First-principles data

Q: What does r2SCAN give for Ca2Y2CAs2 [No. 187] (remark: doubtful: it includes the strain energy of another functional's geometry)?
A: The enthalpy of formation is -0.83 eV per atom.

Q: What does PBE give for Ga2SbAs [No. 156]?
A: The enthalpy of formation is -0.22 eV per atom.

Task: estimate the PBEsol result for Ag3Sn [Pm-3m].
Answer: enthalpy of formation -0.03 eV per atom
As measured, Ag3Sn (Pmmn) has a formation enthalpy of -18.8 kJ/mol (extrapolated from measurements at 327 to 427 K, at 298 K, by electromotive force measurements).

Task: estimate the r2SCAN result for MoWN2 [No. 187] (P-6m2-ordered, unlike-pair fraction 6%).
Answer: enthalpy of formation -0.37 eV per atom